Computed values

| Compound | Symmetry | System | Functional | Remark | Result | lab value |
|---|---|---|---|---|---|---|
| fluorite-type ScH2 | - | - | PET-OMAD-S (machine-learned potential) | - | mean atomic volume 8.8 Å³ per atom | volume 9.12 Å³/atom (diffraction) |
| B2NP | I-42d, no. 122 | - | SevenNet-0 (machine-learned potential) | - | B_0 170 GPa | - |
| ordered Na0.25Li0.75Cl | Pm-3m, no. 221 | - | PBE | - | computed band gap 5.96 eV | - |
| GaAl2As3 | P3m1 | - | LDA | - | computed band gap 1.08 eV | - |
| hcp Pb | - | - | WC | doubtful: it includes the strain energy of another functional's geometry | structural energy difference ΔE relative to the fcc phase 17.52 meV atom⁻¹ | - |
| α-Ca | - | ε_biax = -4.5% in the (001) plane, all other strains zero | PBE+D3(BJ) | - | resistivity–mean free path product in the basal plane 13.10 10⁻¹⁶ Ω m²; out-of-plane (c-axis) ρλ product 14.18 10⁻¹⁶ Ω m²; strain energy 21.95 meV atom⁻¹; mean in-plane normal stress in the tension-positive convention -2.057 GPa | - |
| BN | P-6m2 | -1.5% biaxial strain in the (0001) plane | GW (G₀W₀@PBE) | - | computed smallest valence-to-conduction band gap at the same k-point 6.285 eV | BN (hexagonal (h-BN), P63/mmc): smallest direct gap 6.4 eV (film, 300 K, photocurrent spectroscopy) |
| zinc blende ZnSe | F-43m, no. 216 | +1.6% isotropic strain within the (001) plane | Stillinger-Weber (force field) | - | strain energy 3.415 meV atom⁻¹; mean in-plane normal stress in the tension-positive convention 1.526 GPa | - |
| WMoRhAl5 | P4/mmm, no. 123 | - | r²SCAN | without LO-TO splitting | maximum zone-center phonon frequency (no LO-TO splitting) 376 cm^-1 | - |
| L10 PtZn | - | P = 2.5 GPa | PBEsol | - | relative volume change -1.191 % | - |
| rock salt SrTe | Fm-3m, no. 225 | - | LDA (VWN) | - | hole conductivity effective mass (directional harmonic mean) 0.322 m_0 | - |
| Ti3Al | P63/mmc | - | PET-OMAD-S (machine-learned potential) | without LO-TO splitting | maximum zone-center phonon frequency (no LO-TO splitting) 312 cm^-1 | - |
| ordered Ta0.5Nb0.5C | P-6m2, no. 187 | - | MACE-MPA-0 (machine-learned potential) | - | formation energy per atom -0.22 eV atom⁻¹ | - |
| zinc blende BSb | - | - | HSE06@PBE | - | computed smallest valence-to-conduction band gap at the same k-point 3.566 eV | - |
| B2 ScAg | Pm-3m, no. 221 | uniaxial [001] strain of +3% | PBEsol | without LO-TO splitting | maximum zone-center phonon frequency (no LO-TO splitting) 167 cm^-1 | - |
| vacancy-ordered double perovskite Rb2PtCl6 | Fm-3m | - | HSE06 | - | computed band gap 3.26 eV | - |